Simulation summary

* Cu2AgB (R3m, #160): DFT-PBEsol volume 11.7 Å³ per atom
* LaAgAu2 (I4/mmm, #139): r²SCAN+SOC volume 22.5 Å³ per atom
* CsNaOsO4 (I-4): DFT-HSE06 volume 24.0 Å³ per atom
* ScRhIn5 (P4/mmm): DFT-HSE06 volume 21.8 Å³ per atom
* MoTi (Pm-3m, #221): DFT-HSE06 volume 15.5 Å³ per atom
* BeCN2 (I-4m2, #119): DFT (LDA) volume 9.1 Å³ per atom
* HfIr2Zn (Fm-3m, #225): MACE-MPA-0 (machine-learned potential) volume 15.6 Å³ per atom
* MnP-type VS: PET-OMAD-S (machine-learned potential) volume 12.9 Å³ per atom; vs lab value: volume = 14.11 Å³/atom (diffraction)